Calculated properties

1. perovskite potassium copper trifluoride (I4/mcm, No. 140): rVV10 lattice constant a 5.849 Å, lattice constant c 7.952 Å; vs experimental value: a = 5.855, c = 7.846 Å (tetragonal perovskite, 295 K)
2. NaCl-type rubidium iodide: BEEF-vdW lattice constant a 7.563 Å; vs experimental value: a = 7.34 Å (rock-salt, 298 K, powder X-ray diffraction)
3. Sc5Si3 (P63/mcm): revPBE lattice constant a 7.940 Å, lattice constant c 5.873 Å; vs experimental value: a = 7.861, c = 5.812 Å (cell quoted from ICSD entry 23932)
4. L12 TaRh3 (Pm-3m): revPBE+D3 lattice constant a 3.839 Å; vs experimental value: a = 3.86 Å (L1_2)
5. CoP3 (cobalt triphosphide) (Im-3, No. 204): vdW-DF2 lattice constant a 7.974 Å; vs experimental value: a = 7.707 Å
6. Nd10OSe14 (I41/acd, No. 142): LDA lattice constant a 15.377 Å, lattice constant c 20.314 Å; vs experimental value: a = 15.598, c = 20.629 Å (293 K, diffraction)
7. AlSc2 (P63/mmc, No. 194): vdW-DF-cx lattice constant a 4.861 Å, lattice constant c 6.098 Å; vs experimental value: a = 4.888, c = 6.166 Å (Ni2In type, powder, X-ray diffraction)
8. stannite CZGSe: vdW-DF-cx lattice constant a 5.580 Å, lattice constant c 11.171 Å; vs experimental value: a = 5.62, c = 11.06 Å (stannite)
9. barite-type strontium sulphate: HSEsol lattice constant a 8.278 Å, lattice constant b 5.322 Å, lattice constant c 6.820 Å; vs experimental value: a = 8.377, b = 5.35, c = 6.873 Å (diffraction, on the paper's own axes)
10. cubic Laves phase cerium dialuminide: r2SCANh lattice constant a 8.056 Å; vs experimental value: a = 8.066 Å (single crystal, X-ray powder diffraction)
11. orthorhombic perovskite strontium zirconium oxide (Pnma, No. 62): optB88-vdW lattice constant a 5.857 Å, lattice constant b 8.230 Å, lattice constant c 5.806 Å; vs experimental value: a = 5.817, b = 8.205, c = 5.796 Å (quoted experiment, on the paper's own axes)
12. ZrSnS3 (Pnma): r2SCAN0 lattice constant a 9.426 Å, lattice constant b 3.730 Å, lattice constant c 14.259 Å; vs experimental value: a = 9.188, b = 3.717, c = 13.839 Å (diffraction, on the paper's own axes)
13. alunite (Al3H6KO14S2): r2SCANh lattice constant a 6.976 Å, lattice constant c 17.230 Å; vs experimental value: a = 6.97 Å (alunite)
14. BaCuSF (barium copper sulfide fluoride) (P4/nmm, No. 129): MS2 lattice constant a 4.075 Å, lattice constant c 9.035 Å; vs experimental value: a = 4.123, c = 9.033 Å
15. B31 rhodium monogermanide: HSE06+D3 lattice constant a 5.623 Å, lattice constant b 3.159 Å, lattice constant c 6.415 Å; vs experimental value: a = 5.704, b = 3.215, c = 6.504 Å (orthorhombic MnP-type, Pnma setting, single crystal X-ray diffraction, on the paper's own axes)
16. L21 AlHfNi2: revPBE+D3 lattice constant a 6.009 Å; vs experimental value: a = 6.08 Å
17. Cu2NiSn (Fm-3m): rVV10 lattice constant a 6.113 Å; vs experimental value: a = 5.92 Å (Cu2AlMn type (L21))
18. C14 HfMn2 (P63/mmc, No. 194): BLYP lattice constant a 4.981 Å, lattice constant c 8.233 Å; vs experimental value: a = 4.995, c = 8.213 Å (diffraction)
19. Heusler Co2MnSi (Fm-3m): RPBE lattice constant a 5.671 Å; vs experimental value: a = 5.654 Å
20. ZnTa2O6 (P42/mnm): r2SCANh lattice constant a 4.728 Å, lattice constant c 9.176 Å
21. As2EuIn2 (P63/mmc, No. 194): PBE0 lattice constant a 4.235 Å, lattice constant c 18.044 Å; vs experimental value: a = 4.207, c = 17.889 Å (90 K, diffraction)
22. perovskite YTiO3 (Pnma): rVV10 lattice constant a 5.733 Å, lattice constant b 7.704 Å, lattice constant c 5.355 Å; vs experimental value: a = 5.672 Å (295 K, X-ray diffraction, on the paper's own axes)
23. Heusler AlNbNi2: optB88-vdW lattice constant a 5.990 Å; vs experimental value: a = 5.97 Å
24. Li2Mo2O11Se2 (Pmn21, No. 31): r2SCAN0 lattice constant a 8.225 Å, lattice constant b 16.578 Å, lattice constant c 19.146 Å